DFT results

According to rev-vdW-DF2, PbWSe4 (P2/m) has a volume of 24.6 Å³/atom.
According to revPBE, Pb<sub>6</sub>S<sub>5</sub>Se (P-3m1, No. 164) (biaxial ε<sub>∥</sub> = +4.5%, (0001) plane) (remark: doubtful: the gap is so narrow that the bands may be inverted) has a mean electron effective mass of 0.18 m_e.
At the PET-MAD-S 1.6 (machine-learned potential) level, a sheet of BiSbSe3 (-2% biaxial strain in its plane) (remark: without LO-TO splitting) shows a highest zone-center phonon frequency of 210 cm-1.
At the PBE level, GaAl<sub>2</sub>PAs<sub>2</sub> (P3m1, No. 156) (uniaxially strained by -1.5% along [0001]) shows a hole mass (harmonic mean over directions) of 0.193 m_e, an energy relative to the unstrained cell of 2.154 meV/atom and a uniaxial stress, positive in tension of -1.982 GPa.
At the LDA level, K<sub>4</sub>ZnP<sub>2</sub> (C222<sub>1</sub>, No. 20) (+4.5% (001) biaxial strain, out-of-plane dimension fixed) shows an energy relative to the unstrained cell of 17.80 meV/atom and a mean in-plane stress, positive in tension of 1.948 GPa.
According to PBEsol, Ti<sub>3</sub>GeO<sub>8</sub> (P2, No. 3) has a calculated smallest direct gap of 2.505 eV.
At the rev-vdW-DF2 level, Ge2SbGaTe5 (P3m1) (+3% biaxial strain in the (0001) plane) shows an energy relative to the unstrained cell of 9.201 meV/atom and a mean in-plane stress, positive in tension of 1.728 GPa.
At the CHGNet 0.3.0 (machine-learned potential) level, Zn2SSe (P-4m2) shows an elastic constant C44 of 26.38 GPa, a Poisson's ratio (Hill average) of 0.282, a longitudinal speed of sound in a polycrystal of 3.742 km/s, a transverse speed of sound in a polycrystal of 2.062 km/s and an elastic Debye temperature of 245.0 K.
According to MACE-MPA-0 (machine-learned potential), RuCo<sub>2</sub>NiSi<sub>8</sub> (R3m, No. 160) (remark: without LO-TO splitting) has a highest zone-center phonon frequency of 350 cm-1.
At the PBEsol level, ScZnAlC<sub>2</sub> (P-4m2, No. 115) shows a calculated smallest direct gap of 0.525 eV.
According to SevenNet-l3i5 (machine-learned potential), Sn6SiO8 (P63mc) (-0.8% biaxial strain in the (0001) plane) has a volume of 18.9 Å³/atom. In the lab, unstrained Sn6SiO8 (P63mc) shows a volume of 18.77 Å³/atom (diffraction).
At the r²SCAN level, Mg<sub>3</sub>Na<sub>2</sub>P<sub>2</sub>S (P4/mmm, No. 123) (constrained to the Mg<sub>3</sub>Ag<sub>2</sub>P<sub>2</sub>S lattice) shows a density of states within about 0.2 eV of the Fermi level of 0.192 states/eV per atom.
At the HSEsol level, HgZn<sub>3</sub>S<sub>3</sub>Te (Cm, No. 8) shows a calculated smallest direct gap of 0.847 eV.
At the PBE level, TiO<sub>2</sub> (P3<sub>1</sub>21, No. 152) (uniaxially strained by -1% along [0001]) shows a volume of 20.1 Å³/atom. In the lab, unstrained TiO2 (P42/mnm) shows a volume of 10.41 Å³/atom (diffraction).
At the LDA level, Cu (Fm-3m) shows a density of states within about 0.2 eV of the Fermi level of 0.286 states/eV per atom, a mean Fermi velocity of 11.21 10⁵ m/s, a shear modulus (Hill average) of 63.07 GPa, a Young's modulus (Hill average) of 170.1 GPa, an elastic constant C11 of 229.8 GPa and an elastic constant C12 of 165.1 GPa. When it is measured, the shear modulus is 48 GPa (fcc), the Young's modulus is 129.8 GPa (fcc), the C11 is 168.4 GPa (single crystal, 300 K, adiabatic) and the C12 is 119.9 GPa (single crystal, 298 K).
According to PBE, Ge<sub>7</sub>S<sub>2</sub>Se<sub>5</sub> (R-3m, No. 166) has a volume of 21.9 Å³/atom.
At the PBE level, HfMo<sub>3</sub>N<sub>4</sub> (P-3m1, No. 164) (shear strain of +4.5% between the [1-100] and [0001] directions) shows a density of states within about 0.2 eV of the Fermi level of 0.368 states/eV per atom.
At the PBEsol level, SrCd<sub>2</sub>F<sub>6</sub> (P-3m1, No. 164) (remark: without LO-TO splitting) shows a highest zone-center phonon frequency of 364 cm-1.
At the PBEsol level, Ta<sub>3</sub>Cr<sub>3</sub>N<sub>4</sub> (P4mm, No. 99) (constrained to the Ta<sub>3</sub>W<sub>3</sub>N<sub>4</sub> lattice) (remark: doubtful) shows a mean distance to the nearest neighbour of 2.112 Å and a mean distance from the Cr site to its first shell of neighbours of 2.141 Å.
At the PBE level, NbMo2CrN4 (P2/m) (+3% biaxial strain in the (100) plane) shows a lattice constant a of 4.831 Å, a lattice constant b of 2.950 Å, a lattice constant c of 5.755 Å, a density of 7.953 g/cm³, a mean distance to the nearest neighbour of 2.159 Å and a shortest distance from Cr to its first shell of neighbours of 2.140 Å.
According to PW91, HfZrRe<sub>2</sub>Si<sub>2</sub> (P-62m, No. 189) (remark: doubtful: it includes the strain energy of another functional's geometry) has an energy relative to the Amm2 order of -0.573 meV/atom.
At the PBE level, Ti<sub>4</sub>GeSi (P-6m2, No. 187) shows a shear modulus (Hill average) of 78.47 GPa, a Young's modulus (Hill average) of 197.7 GPa, an elastic constant C11 of 252.3 GPa, an elastic constant C12 of 109.6 GPa, an elastic constant C13 of 60.64 GPa and an elastic constant C33 of 270.2 GPa.
According to revPBE, IrPtSi<sub>2</sub> (P2<sub>1</sub>/m, No. 11) has a density of states within about 0.2 eV of the Fermi level of 0.135 states/eV per atom.
According to PBE, WVSeTe3 (P3m1) (remark: doubtful) has a density of states within about 0.2 eV of the Fermi level of 0.168 states/eV per atom and a spin polarisation near the Fermi level of -34.90 %.
According to revPBE, body-centered cubic Ag (remark: doubtful) has a density of states within about 0.2 eV of the Fermi level of 0.284 states/eV per atom.
At the rev-vdW-DF2 level, PbCdS<sub>2</sub> (Cm, No. 8) shows a volume of 23.8 Å³/atom.
According to MEAM (force field), MnCoNi<sub>2</sub> (Pmm2, No. 25) has a bulk modulus of 181 GPa.
At the PBEsol level, Co8SiGe3 (Imm2) (at 8 GPa) shows a longest distance from Ge to its first shell of neighbours of 2.560 Å and a change in volume of -3.104 %.
At the PW91 level, LaPt (Cmcm, No. 63) shows a density of states within about 0.2 eV of the Fermi level of 0.727 states/eV per atom and a mean Fermi velocity of 5.483 10⁵ m/s.
At the TPSS level, Ga2AlN3 (P63mc) (remark: doubtful: it includes the strain energy of another functional's geometry) shows an energy relative to the P3m1 order with 17% unlike pairs of 0.462 meV/atom.
At the r²SCAN+rVV10 level, HfNi<sub>2</sub>Si<sub>2</sub> (I4/mmm, No. 139) shows a calculated band gap of 0.00 eV.
According to r²SCAN, Ir<sub>2</sub>GeSi (Pmn2<sub>1</sub>, No. 31) has a calculated band gap of 0.00 eV.